DFT results

crystal; space group; theory; result; measured
InGaP2(112) [zincblende (110)] covered by TiO2(112) (I4_1/amd); -; r2SCAN+rVV10; "interface separation energy 0.522 J m⁻²; shortest nearest-neighbor distance across the interface 1.65 Å; interface dipole potential step ΔV 0.783 eV"; -
Ba2Nb5O9; P4/mmm; r2SCAN; volume 13.4 A^3/atom; volume 13.29 Å³/atom (diffraction)
BaO(100) with a RuS2(100) overlayer; -; r2SCAN+rVV10 with HSE06 band edges; "valence band discontinuity ΔE_v (positive if higher in the film) -0.768 eV; conduction band discontinuity ΔE_c (positive if higher in the film) -2.25 eV"; -
ScNi2(111) covered by Zr5Ge3(0001); -; r2SCAN+rVV10; "interface separation energy 4.12 J m⁻²; shortest nearest-neighbor distance across the interface 2.61 Å; V_CPD -1.68 eV"; -